When Sc2Co2Al [Immm] is calculated with r²SCAN, the bulk modulus B is 113 GPa.
We ran r2SCAN+rVV10 on Hg₂I₆Pb [C2/m, no. 12] and found that its bulk modulus B is 13 GPa.
We ran PBEsol on CaRu2B2 [I4/mmm] and found that its bulk modulus B is 100 GPa.
We ran r²SCAN on Cu3ScO6 [Cmmm] and found that its bulk modulus B is 194 GPa.
When LaSe₃Yb [Cmcm, no. 63] is calculated with r2SCAN+rVV10, the bulk modulus B is 64 GPa.
We ran r²SCAN on Cu₃PSSe₃ [Cm, no. 8] and found that its bulk modulus B is 76 GPa.
We ran r²SCAN on NbBe16Sn7Ge8As32 [P-4] and found that its bulk modulus B is 72 GPa.
We ran r²SCAN on Tb2RuGe2 [C2/m] and found that its bulk modulus B is 103 GPa.
We ran r²SCAN on Al₁₁NiTi₄ [P4mm, no. 99] and found that its bulk modulus B is 119 GPa.
We ran r²SCAN on Er₃GaS₆ [Cmc2₁, no. 36] and found that its bulk modulus B is 73 GPa.
When CeHf₃O₈ [P1̄, no. 2] is calculated with r²SCAN, the bulk modulus B is 130 GPa.
We ran r2SCAN+rVV10 on FeRh5Ga4 [P4/mmm] and found that its bulk modulus B is 220 GPa.
When YCoPO [P4/nmm] is calculated with r²SCAN, the bulk modulus B is 119 GPa.
We ran r²SCAN on CuGe₃V₁₂ [Pmmm, no. 47] and found that its bulk modulus B is 158 GPa.
When B₄ErW [Pbam, no. 55] is calculated with r²SCAN, the bulk modulus B is 235 GPa.
When N₂U [Fm3̄m, no. 225] is calculated with r2SCAN+rVV10, the bulk modulus B is 276 GPa.
When Nb25S48 [Cm] is calculated with r²SCAN, the bulk modulus B is 46 GPa.
We ran r2SCAN+rVV10 on As₇In₂₄NiSe₄₈ [P1, no. 1] and found that its bulk modulus B is 28 GPa.
When SiTh [Pnma, no. 62] is calculated with r²SCAN, the bulk modulus B is 99 GPa.
We ran PBEsol on Pd₂SnY [Fm3̄m, no. 225] and found that its bulk modulus B is 124 GPa.
When CS₁₄ [R3̄m, no. 166] is calculated with r2SCAN+rVV10, the bulk modulus B is 12 GPa.
When O₆SnV₂ [P3̄1m, no. 162] is calculated with r2SCAN+rVV10, the bulk modulus B is 230 GPa.
We ran r2SCAN+rVV10 on BrCdHS [P6₃mc, no. 186] and found that its bulk modulus B is 26 GPa.
We ran r²SCAN on sylvanite AgAuTe₄ and found that its bulk modulus B is 31 GPa. Experimentally, it has a bulk modulus of 41.1 GPa (low-pressure monoclinic P2/c, single crystal, 300 K, high-pressure XRD).
We ran r2SCAN+D4 on HfSe3 [P21/m] and found that its bulk modulus B is 35 GPa.
We ran r²SCAN on Hf₂N₄Th [Cmcm, no. 63] and found that its bulk modulus B is 222 GPa.
When Ni7Si [Fm-3m] is calculated with r²SCAN, the bulk modulus B is 224 GPa.
We ran r²SCAN on IrO₆Y₂ [P2₁2₁2₁, no. 19] and found that its bulk modulus B is 78 GPa.
We ran r2SCAN+rVV10 on CsCu₂In₉ [P6/mmm, no. 191] and found that its bulk modulus B is 42 GPa.
When O₆SrW₂ [C2/m, no. 12] is calculated with r2SCAN+U, the bulk modulus B is 98 GPa.
When LiRhSn₄ [I4/mcm, no. 140] is calculated with r²SCAN, the bulk modulus B is 72 GPa.
When Hf2SnC MAX phase [P63/mmc] is calculated with r²SCAN, the bulk modulus B is 148 GPa. Measurements on Hf2SnC (P63/mmc) find a bulk modulus of 169 GPa (211 MAX phase, hexagonal, powder, 300 K, high-pressure energy-dispersive XRD in DAC).